Calculated properties

When tetragonal TiCu intermetallic in P4/mmm, #123 (on the lattice of TiGa) is calculated with MACE-MPA-0 (machine-learned potential), the second-order elastic constant C<sub>44</sub> is 54.92 GPa, the Poisson's ratio (Voigt–Reuss–Hill average) is 0.358, the longitudinal wave velocity of the polycrystalline aggregate is 4.340 km s⁻¹, the transverse wave speed c<sub>T</sub> in a polycrystalline solid is 2.043 km s⁻¹ and the θ<sub>D</sub> from elastic constants is 273.4 K. In the lab, unstrained Cu0.5Ti0.5 (alloy, amorphous) shows a Debye temperature of 326 K (calorimetric, melt-spun ribbon, from low-temperature T^3 term, pulse calorimetry). In the lab, unstrained TiCu (amorphous) shows a Poisson's ratio of 0.36 (293 K).

We ran PET-OMAD-S (machine-learned potential) on Li3Ga2 in R-3m and found that its second-order elastic constant C<sub>44</sub> is 27.75 GPa, its Poisson's ratio (Voigt–Reuss–Hill average) is 0.187, its longitudinal wave velocity of the polycrystalline aggregate is 4.674 km s⁻¹, its transverse wave speed c<sub>T</sub> in a polycrystalline solid is 2.901 km s⁻¹ and its θ<sub>D</sub> from elastic constants is 388.9 K.

When L21 Cu<sub>2</sub>InLu is calculated with DFT-PBEsol, the second-order elastic constant C<sub>44</sub> is 62.97 GPa, the Poisson's ratio (Voigt–Reuss–Hill average) is 0.306, the longitudinal wave velocity of the polycrystalline aggregate is 4.016 km s⁻¹, the transverse wave speed c<sub>T</sub> in a polycrystalline solid is 2.123 km s⁻¹ and the θ<sub>D</sub> from elastic constants is 275.8 K.

When zinc blende BeTe is calculated with DFT-PBEsol, the second-order elastic constant C<sub>44</sub> is 50.80 GPa, the Poisson's ratio (Voigt–Reuss–Hill average) is 0.224, the longitudinal wave velocity of the polycrystalline aggregate is 4.752 km s⁻¹, the transverse wave speed c<sub>T</sub> in a polycrystalline solid is 2.834 km s⁻¹ and the θ<sub>D</sub> from elastic constants is 333.1 K.

When tetragonal HfVGe<sub>2</sub> (hafnium vanadium germanide) in P4/mmm, #123 is calculated with DFT-r2SCAN (remark: not the ground state; doubtful), the second-order elastic constant C<sub>44</sub> is 18.35 GPa and the Poisson's ratio (Voigt–Reuss–Hill average) is 0.343.

We ran PET-MAD-S 1.6 (machine-learned potential) on hexagonal CN<sub>2</sub>Ta<sub>2</sub>Ti in P-6m2, #187 and found that its second-order elastic constant C<sub>44</sub> is 120.7 GPa, its Poisson's ratio (Voigt–Reuss–Hill average) is 0.231, its longitudinal wave velocity of the polycrystalline aggregate is 6.372 km s⁻¹, its transverse wave speed c<sub>T</sub> in a polycrystalline solid is 3.768 km s⁻¹ and its θ<sub>D</sub> from elastic constants is 565.7 K.

When NaCl-type SeSr is calculated with DFT-PBEsol, the second-order elastic constant C<sub>44</sub> is 21.35 GPa, the Poisson's ratio (Voigt–Reuss–Hill average) is 0.235, the longitudinal wave velocity of the polycrystalline aggregate is 4.268 km s⁻¹, the transverse wave speed c<sub>T</sub> in a polycrystalline solid is 2.511 km s⁻¹ and the θ<sub>D</sub> from elastic constants is 267.1 K.

We ran DFT-PBEsol on half-Heusler TiRhSb in F-43m and found that its second-order elastic constant C<sub>44</sub> is 65.34 GPa, its Poisson's ratio (Voigt–Reuss–Hill average) is 0.329, its longitudinal wave velocity of the polycrystalline aggregate is 5.425 km s⁻¹, its transverse wave speed c<sub>T</sub> in a polycrystalline solid is 2.738 km s⁻¹ and its θ<sub>D</sub> from elastic constants is 344.9 K.

We ran DFT-PBE on rhombohedral Al<sub>2</sub>NP in R3m, #160 and found that its second-order elastic constant C<sub>44</sub> is 51.62 GPa, its Poisson's ratio (Voigt–Reuss–Hill average) is 0.278, its hardness (Vickers, empirical estimate) is 8.642 GPa, its longitudinal wave velocity of the polycrystalline aggregate is 8.341 km s⁻¹, its transverse wave speed c<sub>T</sub> in a polycrystalline solid is 4.626 km s⁻¹ and its θ<sub>D</sub> from elastic constants is 617.2 K.

When trigonal ordered Sn<sub>0.25</sub>Si<sub>0.75</sub> in P3m1, #156 (-2.4% biaxial strain in the (0001) plane) is calculated with DFT-PBEsol, the second-order elastic constant C<sub>44</sub> is 33.63 GPa, the E<sub>strained</sub> − E<sub>unstrained</sub> is 14.71 meV/atom, the average in-plane stress (tensile positive) is -4.349 GPa, the Poisson's ratio (Voigt–Reuss–Hill average) is 0.303, the longitudinal wave velocity of the polycrystalline aggregate is 6.042 km s⁻¹ and the transverse wave speed c<sub>T</sub> in a polycrystalline solid is 3.214 km s⁻¹.

We ran PET-OMAD-S (machine-learned potential) on trigonal SrCd<sub>2</sub>As<sub>2</sub> (strontium cadmium arsenide) in P-3m1, #164 and found that its second-order elastic constant C<sub>44</sub> is 25.18 GPa, its Poisson's ratio (Voigt–Reuss–Hill average) is 0.267, its longitudinal wave velocity of the polycrystalline aggregate is 3.821 km s⁻¹, its transverse wave speed c<sub>T</sub> in a polycrystalline solid is 2.155 km s⁻¹ and its θ<sub>D</sub> from elastic constants is 244.0 K.

We ran DFT-r2SCAN on cubic TaWMoAl intermetallic in F-43m, #216 and found that its second-order elastic constant C<sub>44</sub> is 111.0 GPa, its direction-averaged Drude plasma frequency is 5.433 eV, its direction-averaged ρλ is 7.065 10⁻¹⁶ Ω m² and its Poisson's ratio (Voigt–Reuss–Hill average) is 0.416.

When fluorite-type LaH2 in Fm-3m is calculated with DFT-r2SCAN, the second-order elastic constant C<sub>44</sub> is 51.51 GPa, the direction-averaged Drude plasma frequency is 3.966 eV, the direction-averaged ρλ is 17.41 10⁻¹⁶ Ω m², the Poisson's ratio (Voigt–Reuss–Hill average) is 0.258, the longitudinal wave velocity of the polycrystalline aggregate is 4.694 km s⁻¹ and the transverse wave speed c<sub>T</sub> in a polycrystalline solid is 2.680 km s⁻¹. As measured, LaH2 (Fm-3m) has a plasma energy of 3.88 eV (film, ellipsometry).

When AuCu3-type LaPd<sub>3</sub> is calculated with DFT-PBEsol, the second-order elastic constant C<sub>44</sub> is 58.57 GPa, the Poisson's ratio (Voigt–Reuss–Hill average) is 0.324, the longitudinal wave velocity of the polycrystalline aggregate is 4.347 km s⁻¹, the transverse wave speed c<sub>T</sub> in a polycrystalline solid is 2.219 km s⁻¹ and the θ<sub>D</sub> from elastic constants is 283.1 K.

When cubic LiCu<sub>2</sub>Al intermetallic in Fm-3m, #225 is calculated with DFT-PBEsol, the second-order elastic constant C<sub>44</sub> is 89.62 GPa and the Poisson's ratio (Voigt–Reuss–Hill average) is 0.296.

We ran PET-OMAD-S (machine-learned potential) on tetragonal CaWO<sub>4</sub> (calcium tungsten oxide) in I4<sub>1</sub>/a, #88 and found that its second-order elastic constant C<sub>44</sub> is 27.99 GPa, its Poisson's ratio (Voigt–Reuss–Hill average) is 0.345, its longitudinal wave velocity of the polycrystalline aggregate is 4.389 km s⁻¹, its transverse wave speed c<sub>T</sub> in a polycrystalline solid is 2.136 km s⁻¹ and its θ<sub>D</sub> from elastic constants is 305.4 K. In the lab, it shows a C44 of 34 GPa (single crystal, 293 K), a Poisson's ratio of 0.293 (tetragonal, 295 K, Hill average of measured adiabatic single-crystal elastic constants), a longitudinal speed of sound of 4.697 km/s (tetragonal, 293 K, Hill average of measured adiabatic single-crystal elastic constants), a transverse speed of sound of 2.472 km/s (tetragonal, 293 K, Hill average of measured adiabatic single-crystal elastic constants) and a Debye temperature of 349.1 K (tetragonal, 293 K, from elastic constants, Hill average of single-crystal elastic constants).

We ran PET-OMAD-S (machine-learned potential) on tetragonal Cd<sub>2</sub>HgSeTe<sub>2</sub> in I-4m2, #119 and found that its second-order elastic constant C<sub>44</sub> is 18.40 GPa, its Poisson's ratio (Voigt–Reuss–Hill average) is 0.370, its longitudinal wave velocity of the polycrystalline aggregate is 3.024 km s⁻¹, its transverse wave speed c<sub>T</sub> in a polycrystalline solid is 1.375 km s⁻¹ and its θ<sub>D</sub> from elastic constants is 145.0 K.

We ran DFT-PBEsol on tetragonal NiCuAl intermetallic in I4mm, #107 and found that its second-order elastic constant C<sub>44</sub> is 119.0 GPa, its direction-averaged Drude plasma frequency is 6.861 eV, its Drude plasma frequency for light polarized in the basal plane is 6.861 eV, its Drude plasma energy ħω_p along the c axis is 6.859 eV, its direction-averaged ρλ is 7.393 10⁻¹⁶ Ω m² and its in-plane ρλ product is 7.180 10⁻¹⁶ Ω m².

We ran PET-MAD-S 1.6 (machine-learned potential) on Sr2PBr in R-3m and found that its second-order elastic constant C<sub>44</sub> is 20.08 GPa, its Poisson's ratio (Voigt–Reuss–Hill average) is 0.246, its longitudinal wave velocity of the polycrystalline aggregate is 3.997 km s⁻¹, its transverse wave speed c<sub>T</sub> in a polycrystalline solid is 2.319 km s⁻¹ and its θ<sub>D</sub> from elastic constants is 241.8 K.

When rhombohedral BInNP in R3m, #160 is calculated with DFT-PBEsol, the second-order elastic constant C<sub>44</sub> is 52.42 GPa, the Poisson's ratio (Voigt–Reuss–Hill average) is 0.264, the longitudinal wave velocity of the polycrystalline aggregate is 6.780 km s⁻¹, the transverse wave speed c<sub>T</sub> in a polycrystalline solid is 3.838 km s⁻¹ and the θ<sub>D</sub> from elastic constants is 530.6 K.

We ran DFT-PBEsol on tetragonal C<sub>2</sub>HfSi in P-4m2, #115 (-1% biaxial strain in the (001) plane) and found that its second-order elastic constant C<sub>44</sub> is 7.26 GPa, its E<sub>strained</sub> − E<sub>unstrained</sub> is 2.391 meV/atom, its average in-plane stress (tensile positive) is -2.793 GPa and its Poisson's ratio (Voigt–Reuss–Hill average) is 0.424.

We ran PET-OMAD-S (machine-learned potential) on tetragonal CHfNTi in P4/mmm, #123 and found that its second-order elastic constant C<sub>44</sub> is 141.9 GPa, its Poisson's ratio (Voigt–Reuss–Hill average) is 0.218, its longitudinal wave velocity of the polycrystalline aggregate is 7.076 km s⁻¹, its transverse wave speed c<sub>T</sub> in a polycrystalline solid is 4.250 km s⁻¹ and its θ<sub>D</sub> from elastic constants is 634.4 K. As measured, CHfNTi (alloy, Fm-3m) has a Poisson's ratio of 0.21 (sound velocity).

When MgCu2 in P6/mmm (on the lattice of LaCu2) is calculated with PET-OMat-S (machine-learned potential), the second-order elastic constant C<sub>44</sub> is 8.54 GPa, the Poisson's ratio (Voigt–Reuss–Hill average) is 0.312, the longitudinal wave velocity of the polycrystalline aggregate is 2.703 km s⁻¹, the transverse wave speed c<sub>T</sub> in a polycrystalline solid is 1.412 km s⁻¹ and the θ<sub>D</sub> from elastic constants is 171.3 K. In experiments on unstrained MgCu2 (C15, Fd-3m), the Debye temperature is 332 K.

When tetragonal CuAl<sub>3</sub> intermetallic in I4/mmm, #139 is calculated with PET-OMAD-S (machine-learned potential), the second-order elastic constant C<sub>44</sub> is 21.73 GPa, the Poisson's ratio (Voigt–Reuss–Hill average) is 0.361, the longitudinal wave velocity of the polycrystalline aggregate is 5.564 km s⁻¹, the transverse wave speed c<sub>T</sub> in a polycrystalline solid is 2.595 km s⁻¹ and the θ<sub>D</sub> from elastic constants is 354.6 K.

When hexagonal Ti<sub>3</sub>Al intermetallic in P6<sub>3</sub>/mmc, #194 (at 4.5 GPa) is calculated with PET-OMAD-S (machine-learned potential), the second-order elastic constant C<sub>44</sub> is 87.04 GPa, the Poisson's ratio (Voigt–Reuss–Hill average) is 0.260, the longitudinal wave velocity of the polycrystalline aggregate is 7.391 km s⁻¹, the transverse wave speed c<sub>T</sub> in a polycrystalline solid is 4.211 km s⁻¹ and the θ<sub>D</sub> from elastic constants is 558.7 K. As measured, Ti3Al (P63/mmc) at ambient pressure has a C44 of 64.1 GPa (single crystal, rectangular parallelepiped resonance), a Poisson's ratio of 0.31 (polycrystal, 298 K) and a Debye temperature of 495 K (polycrystal, calorimetric, specific heat).

We ran DFT (LDA) on cubic CdIn<sub>2</sub> intermetallic in Fm-3m, #225 and found that its second-order elastic constant C<sub>44</sub> is 7.14 GPa, its Poisson's ratio (Voigt–Reuss–Hill average) is 0.436, its longitudinal wave velocity of the polycrystalline aggregate is 2.792 km s⁻¹, its transverse wave speed c<sub>T</sub> in a polycrystalline solid is 0.941 km s⁻¹ and its θ<sub>D</sub> from elastic constants is 108.5 K.

When AgRu3 in I4/mmm is calculated with PET-OMat-S (machine-learned potential), the second-order elastic constant C<sub>44</sub> is 128.6 GPa, the Poisson's ratio (Voigt–Reuss–Hill average) is 0.317, the longitudinal wave velocity of the polycrystalline aggregate is 5.645 km s⁻¹, the transverse wave speed c<sub>T</sub> in a polycrystalline solid is 2.920 km s⁻¹ and the θ<sub>D</sub> from elastic constants is 398.5 K.

When B2 CuPd is calculated with DFT-PBEsol, the second-order elastic constant C<sub>44</sub> is 107.0 GPa, the direction-averaged Drude plasma frequency is 5.977 eV, the direction-averaged ρλ is 8.498 10⁻¹⁶ Ω m² and the Poisson's ratio (Voigt–Reuss–Hill average) is 0.369.

When tetragonal ordered Zn<sub>0.5</sub>Cd<sub>0.5</sub>Te in P-4m2, #115 is calculated with PET-OMAD-S (machine-learned potential), the second-order elastic constant C<sub>44</sub> is 24.39 GPa, the Poisson's ratio (Voigt–Reuss–Hill average) is 0.314, the longitudinal wave velocity of the polycrystalline aggregate is 3.389 km s⁻¹, the transverse wave speed c<sub>T</sub> in a polycrystalline solid is 1.765 km s⁻¹ and the θ<sub>D</sub> from elastic constants is 187.1 K.

We ran PET-OMAD-S (machine-learned potential) on anatase TiO2 in I41/amd and found that its second-order elastic constant C<sub>44</sub> is 38.39 GPa, its Poisson's ratio (Voigt–Reuss–Hill average) is 0.370, its longitudinal wave velocity of the polycrystalline aggregate is 8.190 km s⁻¹, its transverse wave speed c<sub>T</sub> in a polycrystalline solid is 3.716 km s⁻¹ and its θ<sub>D</sub> from elastic constants is 555.9 K. Experimentally, TiO2 (rutile, P42/mnm) has a longitudinal speed of sound of 9.27 km/s (polycrystal), a transverse speed of sound of 5.076 km/s (single crystal, 298 K, Hill average from single-crystal constants, Brillouin scattering) and a Debye temperature of 784.4 K (298 K, from elastic constants, Hill average of single-crystal elastic constants, ultrasonic pulse). Experimentally, TiO2 (tetragonal) has a Poisson's ratio of 0.268 (293 K, polycrystal average from single-crystal data).

We ran PET-OMAD-S (machine-learned potential) on rhombohedral ordered In<sub>0.5</sub>Al<sub>0.5</sub>N in R-3m, #166 and found that its second-order elastic constant C<sub>44</sub> is 116.7 GPa, its Poisson's ratio (Voigt–Reuss–Hill average) is 0.229, its longitudinal wave velocity of the polycrystalline aggregate is 7.434 km s⁻¹, its transverse wave speed c<sub>T</sub> in a polycrystalline solid is 4.406 km s⁻¹ and its θ<sub>D</sub> from elastic constants is 666.1 K.

When cubic HfNiGe (hafnium nickel germanide) in F-43m, #216 is calculated with vdW-DF-cx, the second-order elastic constant C<sub>44</sub> is 76.54 GPa, the Poisson's ratio (Voigt–Reuss–Hill average) is 0.270, the longitudinal wave velocity of the polycrystalline aggregate is 4.859 km s⁻¹, the transverse wave speed c<sub>T</sub> in a polycrystalline solid is 2.726 km s⁻¹ and the θ<sub>D</sub> from elastic constants is 355.2 K.